Calculations on Cl2 Co2 O5 Sr3 in Ccce with r2SCAN+U+rVV10 yield a volume of 15.2 Å³ per atom. In experiments on Cl2 Co2 O5 Sr3 (I4/mmm), the volume is 15.33 Å³/atom (diffraction). With DFT-r2SCAN, we obtain for Cd1 O6 Sn1 Ti2 in R3̄ a volume of 14.2 Å³ per atom. Calculations on Co1 Cr1 Mo1 O6 in P4₂nm with r2SCAN+rVV10 yield a volume of 9.8 Å³ per atom. Calculations on BaBeI4 in P4/nbm with r2SCAN+rVV10 yield a volume of 39.3 Å³ per atom. Calculations on Sb1 Ti1 V1 in P3̄m1 with DFT-PBE yield a volume of 17.4 Å³ per atom. Calculations on Cr1 F2 in P4₂/mnm with r2SCAN+U yield a volume of 13.9 Å³ per atom. Experiment gives Cr1 F2 (P21/c) a volume of 12.96 Å³/atom (diffraction). Calculations on Br3 Fe1 in R3̄c with r2SCAN+U+rVV10 yield a volume of 25.4 Å³ per atom. With DFT-r2SCAN, we obtain for Co2 Mn3 Ni1 O8 in C2/m a volume of 10.2 Å³ per atom.